First-principles data

formula; space group; case; functional; remark; result; observed
MoPd₃Si₅; P3m1; -; DFT (r2SCAN); -; volume 16.2 Å³/atom; -
V4MoGe3; I4/mcm; -; vdW-DF-cx; -; density of electronic states g(E) within roughly 0.4 eV on either side of the Fermi level 0.730 states/eV per atom; -
La₃AsS; P2₁/m; -; DFT (PBEsol); -; volume 28.2 Å³/atom; -
Y₂CoMoO₆; R3̄; -; DFT (PBEsol); not the ground state; volume 11.2 Å³/atom; -
MnBeSe₂; P4̄m2; spiral magnetic structure, 120° turn angle; PBEsol+U; -; "maximum local spin moment 4.527 μ_B; energy relative to the solution from a ferromagnetic initial guess -46.88 meV per Mn atom"; -
Pt₅PbP; P4/mmm; (110) in-plane biaxial strain of +1.2%; hybrid DFT (HSE06); -; theoretical E_gap 0.00 eV; -
ordered GaSe₀.₇₅S₀.₂₅; P6₃mc; uniaxial [11̄00] strain of +2.4%; r²SCAN+D3(BJ); -; volume 24.0 Å³/atom; -
Y6Sc2CN; P4/mmm; -; DFT (PBEsol); -; volume 23.5 Å³/atom; -
Sr₂HgPBi; P2₁/m; -; DFT (PBEsol); -; enthalpy of formation -0.79 eV/atom; -
tetragonal yttrium dicarbide; I4/mmm; uniaxial [110] strain of +2%; hybrid DFT (HSE06); -; theoretical E_gap 0.00 eV; unstrained YC2 (I4/mmm): band gap 0 eV (a metal, no gap)
Ti2CuAl2; I4mm; -2% biaxial strain in the (001) plane; EAM (force field); doubtful: it relaxed to a cell whose proportions differ from the given one's by over 8%; "strain energy per atom 3.800 meV/atom; direction-averaged in-plane stress σ_ip (positive for tension) -2.033 GPa"; -
GeClF3; Cmc21; at 3 GPa; PET-MAD-S 1.6+D3(BJ) (machine-learned potential); -; volume 15.5 Å³/atom; -
Pb3ZrNb2O9; Cm; -; DFT (r2SCAN); -; enthalpy of formation -2.39 eV/atom; -
vanadium aluminium carbide MAX phase; -; (112̄0) in-plane biaxial strain of -1.6%; DFT (PBEsol); -; volume 11.4 Å³/atom; -
RbMg₄P₃; R3̄m; -; B3PW91; -; theoretical smallest direct gap 2.541 eV; -
NaBaZnSb; F4̄3m; -; DFT (LDA); -; volume 28.8 Å³/atom; -
C6H10F6N2Si; P2/c; -; r²SCAN+rVV10; -; m_e* 2.36 m₀; -
Sn3O; P4/mmm; -; hybrid DFT (HSE06); doubtful; "density of electronic states g(E) within roughly 0.2 eV on either side of the Fermi level 0.279 states/eV per atom; mean Fermi speed 11.83 10⁵ m/s"; -
U₂NiZnSn₂; P6̄m2; (0001) in-plane biaxial strain of +1%; DFT (r2SCAN); -; total magnetic moment per atom 1.06 Bohr magnetons per atom; -
InAl₅Sb₆; Pm; (001) in-plane biaxial strain of -1%; HSE06@PBE; -; theoretical smallest direct gap 1.640 eV; -
Ca₂SF₂; P3̄m1; -; SevenNet-l3i5 (machine-learned potential); -; "C44 40.72 GPa; VRH Poisson's ratio 0.262; polycrystalline longitudinal elastic wave velocity v_l 6.140 km/s; transverse acoustic velocity v_T in polycrystalline form 3.487 km/s; θ_D from the mean sound velocity 443.0 K"; -
Co₂Pd₂Cu₃; Imm2; uniaxial [100] strain of -1%; HSEsol; -; total magnetic moment per atom 0.71 Bohr magnetons per atom; -
Al₅InP₂As₄; P3m1; uniaxial [11̄00] strain of +1%; TM; -; m_e* 0.33 m₀; -
Mg₅SSeTe₃; R3m; uniaxial [11̄00] strain of -2.4%; DFT (PBEsol); -; volume 29.3 Å³/atom; -
Zr₂CoPtCu₂In₂; P4̄m2; -; DFT (r2SCAN); -; volume 16.7 Å³/atom; -
YInSe3; R3m; -; rev-vdW-DF2; -; "reciprocal of the direction-averaged inverse hole effective mass 0.467 m₀; G_H 17.45 GPa; VRH Young's modulus 44.79 GPa; C11 73.27 GPa; C12 25.98 GPa"; -
Li4RhAg3; R-3m; -; DFT (LDA); doubtful: it includes the strain energy of another functional's geometry; enthalpy of formation -0.13 eV/atom; -
LiLa₂AgO₂S₂; P4̄m2; -; SevenNet-l3i5 (machine-learned potential); -; enthalpy of formation -2.25 eV/atom; -
ordered BaSe₀.₈Te₀.₂; I4/m; -; PET-OMat-S (machine-learned potential); -; enthalpy of formation -1.99 eV/atom; -
KUCuS3; Cmcm; -; DFT (r2SCAN); -; "density of electronic states g(E) within roughly 0.4 eV on either side of the Fermi level 0.314 states/eV per atom; near-E_F spin polarization 99.97 %; maximum local spin moment 2.071 μ_B"; -
SrCa3Zn2N2As2; Pm; -; PET-OMat-S (machine-learned potential); -; enthalpy of formation -0.88 eV/atom; -
HfZr2S3Te3; Cm; at 1.5 GPa; TM; -; density of electronic states g(E) within roughly 0.2 eV on either side of the Fermi level 0.170 states/eV per atom; -